First-principles data

* tetragonal Hf3ZrO8 [No. 111], -3% [001] uniaxial strain: GGA-PBEsol volume 10.7 Å³ per atom
* tetragonal In (indium) [No. 139]: r2SCAN meta-GGA volume 26.4 Å³ per atom [measured: volume 25.49 Å³/atom (diffraction)]